Simulation summary

AlCuTi<sub>2</sub> in P4/mmm, #123 was studied in r2SCAN, where its D(E) averaged from about 0.2 eV below to about 0.2 eV above E<sub>F</sub> equals 0.849 states/eV per atom, its mean carrier speed at the Fermi energy equals 2.724 10⁵ m/s, its Hill shear modulus equals 59.34 GPa, its polycrystalline Young's modulus (Hill) equals 154.5 GPa, its C<sub>11</sub> equals 172.1 GPa and its C<sub>12</sub> equals 100.3 GPa.

alpha-gallium fluoride was studied in PBEsol (remark: doubtful), where its hole effective mass m<sub>h</sub>* harmonically averaged over directions equals 5.125 m0.

akimotoite (magnesium metasilicate) in R-3, #148 was studied in PBEsol (remark: doubtful), where its hole effective mass m<sub>h</sub>* harmonically averaged over directions equals 2.364 m0.

Within PBEsol, NaNCO in R3m, #160 ((0001) in-plane biaxial strain of +1%) is found to have an effective mass of electrons of 0.66 m0.

Cd<sub>3</sub>BaF<sub>8</sub> in Pm-3m, #221 was studied in LDA (remark: doubtful), where its hole effective mass m<sub>h</sub>* harmonically averaged over directions equals 2.338 m0.

InNaSe<sub>2</sub> in R-3m, #166 ((0001) in-plane biaxial strain of +2.4%) was studied in PBEsol, where its speed of sound (shear waves, polycrystal) equals 2.115 km s⁻¹ and its Debye temperature derived from elastic moduli equals 240.8 K.

NbRuPtAl in P4mm was studied in PBE, where its D(E) averaged from about 0.2 eV below to about 0.2 eV above E<sub>F</sub> equals 0.716 states/eV per atom and its mean carrier speed at the Fermi energy equals 3.911 10⁵ m/s.

Pt2Al3 in P-3m1 (+3% biaxial strain in the (0001) plane) was studied in PBEsol, where its D(E) averaged from about 0.2 eV below to about 0.2 eV above E<sub>F</sub> equals 0.189 states/eV per atom, its direction-averaged Drude plasma frequency equals 5.440 eV, its in-plane Drude plasma frequency equals 5.881 eV, its orientationally averaged ρλ figure of merit equals 16.50 10⁻¹⁶ Ω m², its ab-plane ρ × λ equals 14.12 10⁻¹⁶ Ω m² and its ρλ product along [001] equals 24.91 10⁻¹⁶ Ω m².

LuTiN2 in P4/mmm was studied in PBEsol, where its mean atomic volume equals 11.1 Å³/atom.

hcp silver in P6<sub>3</sub>/mmc, #194 (+3% uniaxial strain parallel to [1-100]) was studied in SCC-DFTB (tight binding), where its mean atomic volume equals 19.4 Å³/atom. In experiments on unstrained Ag (P63/mmc), the volume is 17.81 Å³/atom (diffraction).

hexagonal lithium peroxide ((11-20) in-plane biaxial strain of -1.5%) was studied in PET-OMat-S (machine-learned potential), where its E<sub>strain</sub> equals 2.184 meV/atom and its mean in-plane stress σ<sub>∥</sub> (positive = tensile) equals -2.848 GPa.

Within r2SCAN, Na3As-type sodium antimonide is found to have an effective mass of electrons of 0.12 m0.

Within PBEsol, TiSiC<sub>2</sub> in R3m, #160 (constrained to the GeSiC<sub>2</sub> lattice) is found to have a D(E) averaged from about 0.2 eV below to about 0.2 eV above E<sub>F</sub> of 0.296 states/eV per atom and a mean carrier speed at the Fermi energy of 2.150 10⁵ m/s.

lithium iodide in Fm-3m, #225 ((001) in-plane biaxial strain of +0.75%) was studied in PBE+D3, where its hole effective mass m<sub>h</sub>* harmonically averaged over directions equals 0.838 m0, its E<sub>strain</sub> equals 0.425 meV/atom and its mean in-plane stress σ<sub>∥</sub> (positive = tensile) equals 0.336 GPa.

Within PBEsol, 2H-YCuO<sub>2</sub> is found to have a C<sub>33</sub> of 287.2 GPa, a C<sub>44</sub> of 13.37 GPa and a Voigt-Reuss-Hill Poisson ratio ν<sub>VRH</sub> of 0.374.

MoSiC<sub>2</sub> in R3m, #160 was studied in PBE, where its D(E) averaged from about 0.2 eV below to about 0.2 eV above E<sub>F</sub> equals 0.384 states/eV per atom and its mean carrier speed at the Fermi energy equals 3.056 10⁵ m/s.

Al<sub>2</sub>InN<sub>3</sub> in P3m1, #156 was studied in GW (G₀W₀@PBE), where its theoretical minimum direct energy gap equals 2.262 eV.

Ga<sub>2</sub>CuIr in P4/mmm, #123 (constrained to the IrCuAl<sub>2</sub> lattice) was studied in PBE, where its D(E) averaged from about 0.2 eV below to about 0.2 eV above E<sub>F</sub> equals 0.328 states/eV per atom and its mean carrier speed at the Fermi energy equals 5.379 10⁵ m/s.

Within PBEsol, antifluorite Rb2S in Fm-3m is found to have a Hill shear modulus of 8.02 GPa, a polycrystalline Young's modulus (Hill) of 20.89 GPa, a C<sub>11</sub> of 31.30 GPa, a C<sub>12</sub> of 10.79 GPa and a C<sub>44</sub> of 6.80 GPa.

Within LDA, BaCu2S2 in I4/mmm is found to have an effective mass of electrons of 0.20 m0.

Within PBE, hcp Hf in P63/mmc (remark: without LO-TO splitting) is found to have a maximum zone-center phonon frequency (no LO-TO splitting) of 96 cm-1.

Within GW (G₀W₀@PBE), zinc-blende beryllium selenide (at 6 gigapascals) is found to have a theoretical minimum direct energy gap of 6.302 eV. In the lab, BeSe (zincblende, F-43m) at ambient pressure shows a smallest direct gap of 5.5 eV (direct gap at zone centre).

cubic diamond (carbon) (uniaxially strained by +1.6% along [001], zero transverse strain) was studied in PBE+D4, where its effective mass of electrons equals 0.40 m0. Experiment gives unstrained C (diamond, Fd-3m) an electron mass of 0.386 m_e (single crystal, conductivity, time-resolved cyclotron resonance).

Within PBEsol, WHfC in P3m1, #156 is found to have a heat of formation of -0.45 eV per atom.